Computed values

r²SCAN gives RbPbI2Br in P4/mmm, No. 123 a hole effective mass (harmonic mean over directions) of 0.140 mₑ. PBEsol gives ordered Hf0.5Zr0.5O2 in P21/c, No. 14 a volume of 12.6 A^3/atom. r²SCAN predicts that TaNbSi2 in R-3m (at 4 GPa) has a volume of 16.5 A^3/atom. PBE predicts that ordered Si0.5Ge0.5 in P63/mmc, No. 194 has a formation energy per atom of 0.35 eV atom⁻¹. PBE gives GaAl2N3 in Cm (Cm order with 39% unlike pairs) a calculated VBM–CBM gap of 3.11 eV. In experiments on GaAl2N3 (alloy, P63mc), the band gap is 4.87 eV (film, optical transmittance and reflectance). PBEsol gives Pd7Al2Ga2 in P-6m2, No. 187 (remark: doubtful: it includes the strain energy of another functional's geometry) a formation energy per atom of -0.61 eV atom⁻¹. MACE-MPA-0 (machine-learned potential) predicts that gamma′-NbCo3 has a volume of 12.2 A^3/atom. HSE06@PBE gives ordered In0.25Ga0.75S in P3m1, No. 156 a calculated direct gap E_g,dir of 2.074 eV. r²SCAN gives Rb2PtI6 in Fm-3m (+3% biaxial strain in the (001) plane, other dimensions held) a calculated VBM–CBM gap of 0.72 eV. Experimentally, unstrained Rb2PtI6 (Fm-3m) has an optical gap of 1.33 eV (powder). LDA predicts that lanthanum silver oxysulfide in P3m1, No. 156 has a volume of 20.8 A^3/atom. In the lab, LaAgOS (P4/nmm) shows a volume of 18.53 Å³/atom (diffraction). PBE predicts that NaSb3O9 in P6/mmm, No. 191 (+2% biaxial strain in the (0001) plane) has a strain perpendicular to the (0001) plane of -0.242 %. vdW-DF2 predicts that Si2GeO6 in C2, No. 5 has a formation energy per atom of -2.33 eV atom⁻¹. SCAN predicts that PdCo2PtGe2 in P-6m2, No. 187 has a net spin moment of 0.54 μ_B/atom. PBE+D3(BJ) gives ZnGeS3 in R3m, No. 160 a density of states within about 0.2 eV of the Fermi energy of 0.250 states/eV per atom. r²SCAN+D3(BJ) predicts that PbCu2 in I4/mmm has a density of states within about 0.2 eV of the Fermi energy of 0.390 states/eV per atom and a Fermi-surface average of v_F of 9.708 10⁵ m/s. rVV10 gives B2NAs in P-3m1, No. 164 a volume of 11.9 A^3/atom.